compound  symmetry  case  theory  result  measured
CaGaP  Pnma  -  r2SCAN  net magnetization 0.00 μB per atom  -
GeS2 (germanium disulphide)  No. 122  temperature: 300  PBEsol  lattice thermal conductivity along the most conductive direction at 300 K from the Boltzmann transport equation with PBEsol 5.98 W/(m·K); directionally averaged isotopically pure lattice thermal conductivity κ_lat at 300 K from the Boltzmann transport equation with the PBEsol functional 4.95 W/(m·K); proportion of heat-carrying phonon scattering caused by 4-phonon interactions at 300 K (Peierls-Boltzmann equation, DFT-PBEsol) 15.9 %; phonon mean free path at 50% cumulative lattice thermal conductivity at 300 K (BTE, PBEsol) 25.6 nm; phonon thermal conductivity in the a direction at 300 K from the BTE with PBEsol force constants 4.26 W/(m·K); κ_ph,b (300 K, PBEsol BTE) 4.26 W/(m·K)  -
AgIn5Se8  P-42m  -  r2SCAN+rVV10  heat of formation -0.62 eV atom⁻¹  -
Zr4RhGa  No. 124  -  r2SCAN  V/N 20.1 Å^3/atom  -
Mn6CoRu  No. 65  -  r2SCAN+DMFT at 600 K with a fixed double counting  change in resistivity ρ on lowering the assumed scattering rate from Γ to Γ/10 4 %; DMFT power factor in the paramagnetic state at 600 K 0.0 μW/(cm K²); κ_el (DMFT, PM phase, T = 600 K) 13.9 W/(m·K)  -
GaCrO3  No. 15  -  r2SCAN+U  K_0 192 GPa  -
NaTaO3 (sodium metatantalate)  No. 12  -  r2SCAN+U  mass per unit volume 6.03 g/cc  NaTaO3 (perovskite type, Pnma): density 7.119 g/cm³ (X-ray cell volume)
Li2VF4  No. 74  temperature: 300  HSE06  relative contribution of four-phonon processes to the scattering of heat-carrying modes at 300 K, from the Boltzmann transport equation with HSE06 12.9 %; phonon mean-free-path at a normalised accumulated thermal conductivity of 0.5 at 300 K (Peierls–Boltzmann equation, HSE06) 13.8 nm  -
Cu2BeSnTe4  No. 82  -  HSE06  computed min. direct gap 1.10 eV; mass per unit volume 5.85 g/cc; formation energy ΔE_cp relative to the most competing phases -4 meV atom⁻¹  -
Y2GeBr2  R-3m  -  r2SCAN with spin-orbit coupling  E_g (r2SCAN+SOC) 0.34 eV  -
Mg3MoO6  No. 148  -  r2SCAN+rVV10  wavenumber of the softest optical phonon 113 cm⁻¹; highest Γ-point phonon frequency including LO–TO splitting 836 cm⁻¹; total hyperbolic bandwidth 343 cm⁻¹; lowest polar transverse optical phonon frequency ω_TO 113 cm⁻¹  -
ZnBe3Te4  No. 215  -  HSE06  V/N 23.9 Å^3/atom  -
B33 HfNi  -  -  r2SCAN  V/N 16.0 Å^3/atom  -
Al3BC3  No. 194  -  r2SCAN+rVV10  net magnetization 0.00 μB per atom  -
delafossite CuRhO2  No. 166  -  HSE06  computed min. direct gap 3.01 eV; computed electronic band gap E_g with SOC included 2.27 eV  optical gap 1.9 eV (roughly, at an unstated temperature, by diffuse reflectance, on a powder)
GdZnIn2  No. 12  -  r2SCAN  V/N 23.2 Å^3/atom  -
Cu2SiSe3  No. 9  -  strained cells' levels (r2SCAN, without spin-orbit coupling)  deformation potential constant for holes 1.8 eV  -
Pr4SnBi2 (310)  No. 122  -  r2SCAN+rVV10  surface formation energy 1.01 J/m^2  -
Sc4C3  No. 220  -  Boltzmann equation in the hybrid HSE06  coherence (tunnelling) conductivity normalised to total κ_L at 300 K (HSE06 + BTE) 6.44 %; κ_ph anisotropy ratio (max/min, 300 K, HSE06-BTE) 1.00; lowest directional lattice thermal conductivity at 300 K from the Boltzmann transport equation with HSE06 11.75 W/(m·K); average phonon broadening relative to mode frequency at 300 K from the BTE with the HSE06 hybrid functional 0.97 %; average lattice thermal conductivity at 300 K from the Boltzmann transport equation (HSE06) 11.75 W/(m·K); HSE06 mean lattice thermal conductivity κ_lat at 300 K including boundary scattering in 50 nm grains 7.8 W/(m·K)  -
wurtsalt ZnZrN2  -  -  HSE06  computed min. direct gap 3.96 eV; mass per unit volume 6.26 g/cc; formation energy ΔE_cp relative to the most competing phases -37 meV atom⁻¹  -
La3Ga4Ge4  No. 10  -  r2SCAN  net magnetization 0.00 μB per atom  -
Sc3GaO  Pm-3m  -  r2SCAN, with independent particles  thin-film extinction coefficient (k) at λ = 193 nm 2.12; film RI at 193 nm 0.94  -
Ti2AlN MAX phase  -  -  r2SCAN  shear modulus μ 130 GPa; elastic modulus 311 GPa  shear modulus 120 GPa (211 MAX phase), Young's modulus 285 GPa (polycrystal, resonant ultrasound spectroscopy)
α-BaCu2S2 (210)  -  -  r2SCAN  surface formation energy 0.52 J/m^2  -